Crystal	Space group	Functional	Remark	Volume [Å³/atom]	experimental value
Pb₂AcNaS₄	I4/mmm	PET-OMat-S (machine-learned potential)	-	27	-
Pt3Au2	R-3m	r2SCAN meta-GGA	-	16	-
Co₄Se₅S₃	R3	DFT (PBEsol)	-	15	-
CdTlSb	Pnma	r2SCAN meta-GGA	-	29	volume 28.34 Å³/atom (diffraction)
Mg3Au2In	Pmc21	DFT (PBEsol)	-	19	-
WYN₃	C2/c	DFT (PBEsol)	-	15	-
AgRh₂Sc₃	P4/mmm	DFT (PBEsol)	-	17	-
RuCaSr₂O₆	Fm3̄m	r2SCAN meta-GGA	not the ground state	14	-
Zn₃Ag₂Au₆	C2/m	rVV10+SOC	-	17	-
NiMn₂O₈	P3̄	r2SCAN+rVV10	-	13	-
Au₁₂Mo₂Cr	I4/m	DFT (PBEsol)	-	17	-
Ga₄PSb₃	P4̄3m	PBEsol+D3(BJ)	-	26	-
Ni₃La₂Si₂	C2/m	PET-OMat-S (machine-learned potential)	-	18	Ni3La2Si2 (P21/c): volume 18.65 Å³/atom (293 K, diffraction)
Au₂Ta	Cmmm	r2SCAN meta-GGA	-	17	-
Zn₈Au₃AgTi₄	I4/mmm	DFT (PBEsol)	-	15	-
Al₃Ga₂O₈	C2/m	DFT (PBEsol)	-	10	-
SrLaAgZn	Pm	HSE06 hybrid DFT	-	30	-
Pt₂Pd₃Yb	Cmmm	DFT (PBEsol)	-	17	-
Fr₅BrClI₃	Cm	SOGGA	-	53	-
Mn2Co2SiGe	Pmn21	DFT (PBEsol)	-	12	-
Al₃GaSb₂As₂	Amm2	DFT (PBEsol)	-	26	-
AgSr₂	C2/m	PET-OMat-S (machine-learned potential)	-	40	-
RhNb₅Ta₄	P4/mmm	PET-MAD-S 1.6 (machine-learned potential)	-	18	-
Hf₂CN₄	P3̄m1	HSE06 hybrid DFT	-	12	-